Calculated properties

At the B3LYP level, rock-salt SrTe in Fm-3m (on the r2SCAN+rVV10 structure) shows a theoretical minimum direct band gap of 3.77 eV. Experiment gives it a smallest direct gap of 3.6 eV (optical spectroscopy).